{"formula": "Cs2CuF6", "sg": "I4/mmm", "xc": "r²SCAN", "cell volume per atom [Å³ per atom]": 19.8, "experiment": "Cs2CuF6 (Fm-3m): volume = 19.41 Å³/atom (diffraction)"}
{"formula": "ZnAc2O2Br4", "sg": "P-4m2, No. 115", "xc": "r²SCAN", "density [g/cm3]": 6.04, "E_hull (compound itself excluded from the hull) [meV per atom]": 33, "energy of cohesion [eV per atom]": 4.69}
{"formula": "Eu3(OH)F5", "sg": "Cm, No. 8", "xc": "r²SCAN", "cell volume per atom [Å³ per atom]": 15.0}
{"formula": "CdZnTe2", "sg": "P-4m2", "xc": "r²SCAN", "enthalpy of formation [eV per atom]": -0.56}